Computed values

| compound | space group | system | method | remark | result | observed |
|---|---|---|---|---|---|---|
| Al6Sr5O14(112) | Cmc21, no. 36 | - | r2SCAN meta-GGA | may be polar | γ_surf 1.28 J/m^2 | - |
| Sc3Te2S2 | C2/m | - | Eliashberg theory (on r2SCAN's linear response, with PBEsol's spin-orbit correction) | - | Sommerfeld constant from r2SCAN with any spin-orbit coupling correction included 6.11 mJ/(mol K²); r2SCAN superconducting critical temperature from the anisotropic Eliashberg equations with any spin–orbit coupling (SOC) correction applied 0.0 K; λ 0.24; superconducting transition temperature from isotropic Eliashberg theory 0.0 K; product λ⟨ω²⟩ of EPC constant and mean square phonon frequency in r2SCAN, with any SOC correction 128 meV²; logarithmic average phonon frequency ω_log in r2SCAN, including any spin-orbit correction 19.4 meV | - |
| In16Ni3Ca4 | P4/mmm, no. 123 | - | r2SCAN meta-GGA | - | net magnetization 0.00 μB per atom | - |
| MoHf4N4(001) | I4/m, no. 87 | - | r2SCAN meta-GGA | - | work function Φ 2.94 eV | - |
| YF3 | P-3c1, no. 165 | - | r2SCAN0 | - | static relative permittivity 12.7 | YF3 (Pnma): static permittivity 9.723 (along b, 295 K, polarized infrared reflectance) |
| Ti8C3N4 | C2/m, no. 12 | - | r2SCAN meta-GGA | - | electron-phonon resistivity at 300 K 22.1 uOhm cm | - |
| IrSr2O4 | I4/mmm, no. 139 | - | r2SCAN+DMFT at 600 K with no U on the anions, paramagnetic | - | DMFT energy of the lowest plasmon for the most conductive or the average polarisation 1.45 eV | - |
| Mg2SnGeN4 | Pmn21 | - | r2SCAN's bands fitted to HSE06's (with spin-orbit coupling) | - | HSE06+SOC band gap of the bands used 2.73 eV | - |
| Mo3Al2O12 | R-3c, no. 167 | - | MPB, on r2SCAN with the gap of HSE06 | - | short-wavelength limit of anomalous group-velocity dispersion in a waveguide 748 nm | - |
| CdAg2SiTe4 | I-42m, no. 121 | - | r2SCAN meta-GGA | - | ε_inf 9.36 | - |
| CuZn2InSe4 | I-42m | - | r2SCAN meta-GGA | - | r2SCAN Boltzmann-transport lattice thermal conductivity κl along the best-conducting direction at 300 K 8.24 W/(m K) | - |
| ZrSeS | P3m1, no. 156 | - | TASK | - | calculated Eg 1.39 eV | ZrSeS (P-3m1): band gap 1.46 eV (single crystal, n-type, approximate) |
| CrNa2RbO4 | I-42m, no. 121 | - | r2SCAN+U | - | maximum longitudinal piezoelectric strain coefficient 9.3 pC/N; highest longitudinal piezoelectric stress constant 0.35 C/m2; highest e31,f of a substrate-clamped film 0.64 C/m2; hydrostatic charge constant (dh) 0.0 pC/N; largest shear piezoelectric strain constant 30.8 pC/N | - |
| Zn3O9S2 | P21/m, no. 11 | - | r2SCAN+rVV10 | - | atomic volume 12.1 Å³/atom | volume 12.29 Å³/atom (diffraction) |
| Tl2Zr(BO3)2 | R-3m | temperature: 300, mass of: Tl, mass: 132.9 | Boltzmann equation in r2SCAN, with Tl's mass set to 132.9 | - | r²SCAN BTE mode-averaged phonon linewidth normalized by frequency at 300 K with mass substitution on one element 15.3 % | - |
| Ru7W | P-6m2, no. 187 | - | Ziman's formula (on r2SCAN's electron-phonon coupling, with PBEsol's spin-orbit correction) | - | temperature coefficient of the phonon-limited resistivity at 300 K (r2SCAN, with any spin-orbit correction) 0.380 % per K | - |
| NbAlO4 | P2/c, no. 13 | temperature: 300 | r2SCAN meta-GGA | - | r2SCAN Boltzmann-transport lattice thermal conductivity κl along the best-conducting direction at 300 K 12.79 W/(m K); isotopically pure average lattice thermal conductivity at 300 K (r2SCAN, BTE) 10.14 W/(m K); four-phonon scattering fraction for heat-carrying modes at 300 K from the Boltzmann transport equation with r2SCAN 3.6 %; κ-weighted median phonon MFP (r2SCAN, BTE, 300 K) 27.5 nm; κ_lat along the a axis at 300 K from the phonon Boltzmann equation in r2SCAN 11.27 W/(m K); lattice thermal cond. κ_latt ∥ b (T = 300 K, r2SCAN, Boltzmann eq.) 6.80 W/(m K) | NbAlO4 (C2/m): thermal conductivity 2 W/(m K) (polycrystal, 90.6% dense, 298 K, laser flash with DSC heat capacity) |
| PtZr2Si2(110) | Immm, no. 71 | - | r2SCAN meta-GGA | - | γ_surf 2.05 J/m^2 | - |
| AcHf2N3 | Immm | (001) surface | r2SCAN meta-GGA | - | γ_surf 1.21 J/m^2 | - |
| Zn2TeS | Cm | - | HSE06 hybrid DFT | - | calculated Eg (direct) 2.04 eV; calculated fundamental gap including spin–orbit effects 1.92 eV; crystallographic density Dx 4.99 g/cc; E_hull (compound itself excluded from the hull) 49 meV per atom | ZnS0.5Te0.5 (alloy): band gap 2.36 eV |
| VTa6Au3O19 | P63/m, no. 176 | - | r2SCAN+rVV10 | - | net magnetization 0.00 μB per atom | - |
| SrSiN2 | P21/c, no. 14 | - | r2SCAN meta-GGA | - | κ_lat along the a axis at 300 K from the phonon Boltzmann equation in r2SCAN 3.60 W/(m K); lattice thermal cond. κ_latt ∥ b (T = 300 K, r2SCAN, Boltzmann eq.) 4.49 W/(m K); lattice thermal conductivity along [001] at 300 K obtained by solving the BTE with r2SCAN force constants 5.38 W/(m K); κ-weighted median phonon MFP (r2SCAN, BTE, 300 K) 5.9 nm; isotopically pure average lattice thermal conductivity at 300 K (r2SCAN, BTE) 4.33 W/(m K); four-phonon scattering fraction for heat-carrying modes at 300 K from the Boltzmann transport equation with r2SCAN 8.7 % | - |
| CuPt-ordered AlGaAs2 | - | - | r2SCAN with independent particles and HSE06's gap | - | polarization anisotropy of the absorption onset 0.08 eV; independent-particle electronic dielectric constant 9.21; theoretical maximum solar cell efficiency for a film 500 nm thick 25.4 %; optical absorption coefficient α at 589 nm 2.73 per μm | - |
| ZnLa6Si2 | Immm, no. 71 | - | r2SCAN meta-GGA | - | intrinsic London penetration depth from r²SCAN, with any correction for spin-orbit coupling 159 nm; coherence length ξ of the defect-free superconductor from r2SCAN, with any correction for spin-orbit interaction 183 nm; product λ⟨ω²⟩ of EPC constant and mean square phonon frequency in r2SCAN, with any SOC correction 64 meV²; logarithmic average phonon frequency ω_log in r2SCAN, including any spin-orbit correction 7.1 meV | - |